Calculated properties

MgCd4Se5 (space group I-4m2) was studied in DFT (PBEsol), where its atomic volume equals 27.8 Å³ per atom.

Within DFT (PBEsol), a freestanding sheet of SnPt2SSe5 (in-plane uniaxial ε = -0.5%, ⊥ shortest lattice translation) (remark: doubtful) is found to have an ionization potential (IP) of 5.60 eV.

Within DFT (PBE), a freestanding sheet of WMoS4 is found to have an ionization potential (IP) of 5.81 eV.

TiPdSi2 (space group Pmn21) (uniaxial [100] strain of +2%) was studied in DFT (PBE), where its longest Ti–neighbour distance in the first coordination sphere equals 3.375 Å and its mean lateral strain ε_lat equals -0.833 %.

Sr2CaMoO6 (space group I4/m) was studied in DFT-LDA, where its electron band mass equals 0.93 m_e.

GeHf5N8 (space group Pm) was studied in DFT-LDA (remark: doubtful), where its electron band mass equals 0.45 m_e.

silver indium oxide (AgInO2) (space group P4/mmm) was studied in DFT (PBE) (remark: doubtful), where its c-axis lattice parameter equals 4.924 Å.

3C-SiC (space group F-43m) (at 7.5 GPa) was studied in PBE0@PBE, where its calculated band gap equals 2.88 eV. As measured, SiC (cubic 3C zincblende, F-43m) at ambient pressure has a band gap of 2.4 eV.

A freestanding sheet of InSbSe2Te was studied in r²SCAN+rVV10, where its calculated Eg (direct) equals 1.312 eV.

NaLiNb2O6 (space group R3) was studied in DFT (PBE) (remark: doubtful: it includes the strain energy of another functional's geometry), where its E_form equals -2.54 eV/atom.

Within r2SCAN meta-GGA, HfZr2WI12 (space group R-3m) (remark: doubtful: it includes the strain energy of another functional's geometry) is found to have an E_form of -0.63 eV/atom.

wurtzite mercury selenide (space group P63mc) was studied in SevenNet-0 (machine-learned potential), where its atomic volume equals 30.9 Å³ per atom. In the lab, HgSe (F-43m) shows a volume of 28.07 Å³/atom (diffraction).